- ZrSe3 in P21/m, sheet, 1 layer: r²SCAN+rVV10 valence band maximum below the vacuum level 5.64 eV
- Zn2HgSe3 in #44, (100) surface, t_film = 4.1 Å: HSE06@PBE valence band maximum below the vacuum level 6.24 eV
- zinc-blende GaP in #216, (110) surface, t_film = 17.3 Å: vdW-DF-C09 valence band maximum below the vacuum level 5.17 eV [experimental value: ionisation energy = 6.01 eV ((110) face)]
- GaRu2P in #4, (100) surface, t_film = 4.7 Å: DFT (PBE) valence band maximum below the vacuum level 4.65 eV
- CdCl2-type MgCl2, isolated sheet, 4 layers thick: PBE+D3(BJ) valence band maximum below the vacuum level 8.05 eV
- MoSSe in #6, isolated sheet, 2 layers thick: PBE+D3(BJ) (remark: doubtful) valence band maximum below the vacuum level 5.23 eV
- orthorhombic SnSe in #62, isolated sheet, 3 layers thick: DFT (LDA) valence band maximum below the vacuum level 4.61 eV [experimental value: SnSe (orthorhombic (GeS-type, Pnma)): ionisation energy = 4.92 eV ((100) face, XPS secondary cut-off)]
- Mg2ZnS3 in P-3m1, (11-20) surface, 9.1 Å film: HSE06@PBE valence band maximum below the vacuum level 5.70 eV
- WCu2P2Cl2 in #42, isolated sheet, 1L: PBE+D3(BJ) (remark: doubtful) valence band maximum below the vacuum level 4.60 eV
- SnO in #31, isolated sheet, 1L: r²SCAN+D3(BJ) valence band maximum below the vacuum level 5.69 eV [experimental value: SnO (P4/nmm): ionisation energy = 4.65 eV (film, p-type, measured in air, photoelectron spectroscopy in air)]
- zinc-blende InAs in F-43m, (110) surface, 8.8 Å film: DFT (r2SCAN) valence band maximum below the vacuum level 5.16 eV [experimental value: ionisation energy = 5.31 eV (single crystal, (110) face, 2.5e+15 carriers per cm³, 300 K, photoelectric emission)]
- Zn2SrSb2 in #164, (11-20) surface, t_film = 4.5 Å: AM05 valence band maximum below the vacuum level 4.06 eV
- InN, slab model of the (10-10) surface, approximately 12 Å thick: DFT (PBE) valence band maximum below the vacuum level 5.08 eV
- ordered SnS1.5Se0.5 in #26, isolated sheet, 2 layers thick: PBE+D3 (remark: doubtful) valence band maximum below the vacuum level 6.09 eV
- SnGeSSe in #26, (110) surface, t_film = 8.8 Å: DFT (PBE) valence band maximum below the vacuum level 4.83 eV
- B3 AlSb, (110) surface, t_film = 8.8 Å: DFT (PBE) valence band maximum below the vacuum level 4.87 eV [experimental value: ionisation energy = 5.22 eV (single crystal, (110) face, 2e+17 carriers per cm³, 300 K, p-type, photoemission threshold)]